| Formula | Space group | Theory | Volume [Å³ per atom] | lab value |
|---|---|---|---|---|
| TiRhPtZn | I-4m2, tetragonal | PET-OMat-S (machine-learned potential) | 14.6 | - |
| open-framework Si (Si24) | Cmcm | r2SCAN | 21.7 | Si (Fd-3m): volume 20.02 Å³/atom (diffraction) |